## PbBiO(AsO$_{4}$) (C2/m, monoclinic)
r2SCAN meta-GGA results
calculated band gap: 2.96 eV

## brookite titanium dioxide (Pbca, orthorhombic), lithium in an interstitial position
r2SCAN, against HSE06's band edges results
defect's donor level, below the conduction-band bottom: 0.13 eV
defect's deepest level, from the nearer band edge: 0.13 eV

## Rh$_{3}$InSnSe$_{2}$ (R$\bar{3}$m, rhombohedral)
r2SCAN+rVV10 results
shear modulus: 62 GPa
Young's modulus: 158 GPa

## RbInTe$_{2}$ (I4/mcm, tetragonal)
HSE06 hybrid DFT results
volume: 37.8 Å³ per atom

## Zr2TiO6 (P42/mnm)
DD-RSH-CAM with spin-orbit coupling results
calculated band gap: 5.28 eV

## CdAl2Se4 (Fd-3m)
HSE06 hybrid DFT results
calculated least direct gap: 2.53 eV
calculated band gap with spin-orbit coupling: 2.38 eV
measured: CdAl2Se4 (I-4): band gap 3.08 eV (13 K, optical energy gap)

## TaNb$_{4}$C$_{4}$ (I4/m, tetragonal)
r2SCAN meta-GGA results
magnetic moment: 0.00 μB per atom

## NbCd$_{8}$Zn$_{7}$Si$_{16}$P$_{32}$ (C2, monoclinic)
r2SCAN meta-GGA results
density: 3.72 g/cm³
cohesive energy: 3.56 eV/atom

## (101) tetragonal TbAg₈Al₄ surface (I4/mmm, no. 139)
r2SCAN meta-GGA results
surface energy: 0.85 J/m²

## CaTi$_{2}$O$_{5}$ (Pmmn, orthorhombic)
DFT (PBEsol) results
formation energy: -3.18 eV per atom

## CaAgSeF (P4/nmm, tetragonal)
r2SCAN+rVV10 results
shear modulus: 33 GPa
Young's modulus: 86 GPa

## Zr$_{3}$Cd$_{3}$N (Fd$\bar{3}$m, cubic)
r2SCAN+rVV10 results
bulk modulus: 126 GPa